Simulation summary

## Si2CN4 [Aea2]
DFT (LDA) results
remark: doubtful: it includes the strain energy of another functional's geometry
formation energy: -0.99 eV/atom

## TlGaGe2Te2 [R3m], sheet, 1 layer
PBE+D3(BJ) results
formation energy: -0.01 eV/atom

## Pb3Sn2Se4S [Cm]
DFT (PBEsol) results
formation energy: -0.50 eV/atom

## Ge2SSe [No. 11], sheet, 1-layer
PET-OMat-S (machine-learned potential) results
remark: doubtful: it includes the strain energy of another functional's geometry
formation energy: -0.21 eV/atom

## Nb2TaN5 [No. 36]
DFT (PBEsol) results
formation energy: -1.07 eV/atom

## GeSb2Te4 [No. 160], sheet, 1-layer
RPBE results
remark: doubtful: it includes the strain energy of another functional's geometry
formation energy: -0.10 eV/atom

## ZrHf3O8 [No. 111]
DFT (PBEsol) results
formation energy: -3.52 eV/atom

## C49 HfSi2
BLYP results
remark: doubtful: it includes the strain energy of another functional's geometry
formation energy: -0.27 eV/atom

## normal spinel SnMg2O4 [No. 227]
PW91 results
formation energy: -2.35 eV/atom

## Al8CaBa [No. 65]
rSCAN results
remark: doubtful: it includes the strain energy of another functional's geometry
formation energy: -0.26 eV/atom

## AlGaInN3 [No. 4]
DFT (LDA) results
formation energy: -0.91 eV/atom

## InK6As3 [No. 11]
PET-OMat-S (machine-learned potential) results
formation energy: -0.41 eV/atom

## Ag4CuMg3 [No. 21]
DFT (LDA) results
formation energy: -0.16 eV/atom

## Al2Ga2InAsSb4 [No. 5]
DFT (PBEsol) results
formation energy: -0.13 eV/atom

## Al2InN3 [No. 8]
PET-OMat-S (machine-learned potential) results
formation energy: -0.87 eV/atom

## NbSe2 [P63/mmc]
rSCAN results
remark: doubtful: it includes the strain energy of another functional's geometry
formation energy: -0.96 eV/atom

## Zr4CAs4 [No. 139]
PET-OMAD-S (machine-learned potential) results
formation energy: -0.39 eV/atom

## InNa5Se2S2 [No. 4]
r2SCAN+D3(BJ) results
remark: doubtful: it includes the strain energy of another functional's geometry
formation energy: -1.25 eV/atom

## Hf2Te3S3 [No. 6]
PET-MAD-S 1.6 (machine-learned potential) results
remark: doubtful: it includes the strain energy of another functional's geometry
formation energy: -0.97 eV/atom

## CdPdCa2 [No. 38]
revPBE results
remark: doubtful: it includes the strain energy of another functional's geometry
formation energy: -0.49 eV/atom

## ZnNa2 [No. 140]
MACE-MPA-0 (machine-learned potential) results
remark: doubtful: it relaxed to a cell whose proportions differ from the given one's by over 8%
formation energy: 0.01 eV/atom

## VSSe [No. 156], sheet, 1-layer
DFT (LDA) results
remark: doubtful: it includes the strain energy of another functional's geometry
formation energy: -0.87 eV/atom

## PbSb2O6 [P-31m]
DFT (PBEsol) results
formation energy: -1.52 eV/atom

## HgCdMg2I8 [No. 6]
PBE+D3(BJ) results
formation energy: -1.01 eV/atom

## Ca2Cs2Br5Cl [No. 139]
DFT (PBE) results
formation energy: -2.11 eV/atom

## Sb2Te3 [Pnma]
PET-OMat-S+D3(BJ) (machine-learned potential) results
formation energy: -0.09 eV/atom
measured: Sb2Te3 (R-3m): formation enthalpy -58.9 kJ/mol (at 298 K, by electromotive force measurements)

## Ge3Sn3P6N2 [No. 174]
DFT (PBE) results
formation energy: 0.10 eV/atom

## RuIr [R-3m]
DFT (PBEsol) results
formation energy: -0.01 eV/atom

## Ag3Ca3P2As [No. 189]
PBEsol+D3(BJ) results
remark: doubtful: it includes the strain energy of another functional's geometry
formation energy: -0.85 eV/atom

## AlGa4Sb5 [No. 160]
DFT (PBE) results
remark: doubtful: it includes the strain energy of another functional's geometry
formation energy: -0.15 eV/atom

## Pb2SeSO6, sheet
DFT (PBE) results
formation energy: -1.06 eV/atom

## spinel Ga2MgO4 [No. 227]
SevenNet-l3i5 (machine-learned potential) results
formation energy: -2.13 eV/atom